First-principles data

With PBE+D3(BJ), we obtain for HfCl4 (P2/c) (-1% uniaxial strain along [001]) a unit-cell parameter a of 6.273 Å, a lattice parameter b of 7.376 Å, a length of lattice vector c of 6.114 Å, a calculated density of 3.960 g/cm^3, a ⟨dNN⟩ of 2.382 Å and a d_min(Cl–first shell) of 2.317 Å. In the lab, HfCl4 (P2/c) shows a = 6.327, b = 7.377, c = 6.2 Å (diffraction, on the paper's own axes). In the lab, unstrained HfCl4 (P2/c) shows a density of 3.9 g/cm³.
With PBEsol, we obtain for Cs2HgCl4 (P2_1) (+0.8% biaxial strain in the (010) plane) a unit-cell parameter a of 7.488 Å, a lattice parameter b of 7.324 Å, a length of lattice vector c of 9.796 Å, a calculated density of 3.992 g/cm^3, a ⟨dNN⟩ of 2.766 Å and a d_min(Cs–first shell) of 3.409 Å.
With PBEsol, we obtain for Si6C5Ge (Cm) (+0.8% uniaxial strain along [001]) a unit-cell parameter a of 14.14 Å, a lattice parameter b of 3.118 Å, a length of lattice vector c of 6.542 Å, a calculated density of 3.564 g/cm^3, a ⟨dNN⟩ of 1.927 Å and a d_min(C–first shell) of 1.883 Å.
Calculations on Li5GdO4 (Pmmn) with PBE+U yield a unit-cell parameter a of 6.468 Å, a lattice parameter b of 8.100 Å and a length of lattice vector c of 4.740 Å.
Calculations on LaNi3 (R-3m) with PBEsol yield a unit-cell parameter a of 4.966 Å, a length of lattice vector c of 24.64 Å, a calculated density of 8.945 g/cm^3, a ⟨dNN⟩ of 2.553 Å, a d_min(Ni–first shell) of 2.438 Å and a distance from Ni to its farthest first-shell neighbor of 2.552 Å. Measurements on it find a = 5.086, c = 25.01 Å (diffraction).
With PBEsol, we obtain for a 2D sheet of Hf2TiSnS8 a unit-cell parameter a of 3.555 Å, a lattice parameter b of 12.36 Å, a ⟨dNN⟩ of 2.475 Å and a distance between the outermost atomic planes of 3.274 Å.
Calculations on ordered InAs0.75P0.25 (P-43m) with PBE yield a unit-cell parameter a of 6.129 Å, a calculated density of 5.156 g/cm^3 and a ⟨dNN⟩ of 2.631 Å.
With rev-vdW-DF2, we obtain for WMoSTe3 (P3m1) (+1% uniaxial strain along [11-20]) a unit-cell parameter a of 3.439 Å, a length of lattice vector c of 13.64 Å, a calculated density of 8.208 g/cm^3, a ⟨dNN⟩ of 2.631 Å, a d_min(S–first shell) of 2.459 Å and a distance from S to its farthest first-shell neighbor of 2.467 Å.
With PBE+D3(BJ), we obtain for HfPtSe4 (P2/m) (-2.4% biaxial strain in the (100) plane) a unit-cell parameter a of 6.010 Å, a lattice parameter b of 3.653 Å, a length of lattice vector c of 5.961 Å, a calculated density of 8.757 g/cm^3, a ⟨dNN⟩ of 2.570 Å and a d_min(Pt–first shell) of 2.537 Å.
With PBEsol, we obtain for Lu4PdGe8 (Pmm2) (at 10 GPa) a unit-cell parameter a of 3.793 Å, a lattice parameter b of 3.855 Å, a length of lattice vector c of 15.44 Å, a calculated density of 10.20 g/cm^3, a ⟨dNN⟩ of 2.605 Å and a d_min(Pd–first shell) of 2.353 Å.
Calculations on HfZrTiN3 (P3m1) (+1.5% biaxial strain in the (0001) plane) with PBEsol yield a unit-cell parameter a of 3.183 Å, a length of lattice vector c of 7.546 Å, a calculated density of 9.018 g/cm^3, a ⟨dNN⟩ of 2.204 Å, a d_min(Zr–first shell) of 2.251 Å and a distance from Zr to its farthest first-shell neighbor of 2.299 Å.
With r²SCAN, we obtain for In2Ga3Sb5 (Imm2) a unit-cell parameter a of 4.457 Å, a lattice parameter b of 22.33 Å, a length of lattice vector c of 6.289 Å, a calculated density of 5.560 g/cm^3, a ⟨dNN⟩ of 2.689 Å and a d_min(Ga–first shell) of 2.656 Å.